{"compound": "LiCdBi", "space_group": "F-43m", "method": "PBEsol, at 300 K with vibrations", "volume at 300 K with vibrations by PBEsol [Å³ per atom]": 26.65}
{"compound": "Zr3Mo2Al3B", "space_group": "P63/mcm", "method": "PBEsol, at 300 K with vibrations", "volume at 300 K with vibrations by PBEsol [Å³ per atom]": 16.45}
{"compound": "SrAg4Cd2", "space_group": "I4/mmm", "method": "PBEsol, at 300 K with vibrations", "volume at 300 K with vibrations by PBEsol [Å³ per atom]": 20.97}
{"compound": "rock-salt scandium monoantimonide", "space_group": "Fm-3m", "method": "PBEsol, at 300 K with vibrations", "volume at 300 K with vibrations by PBEsol [Å³ per atom]": 24.70, "lab value": "volume 24.87 Å³/atom (diffraction)"}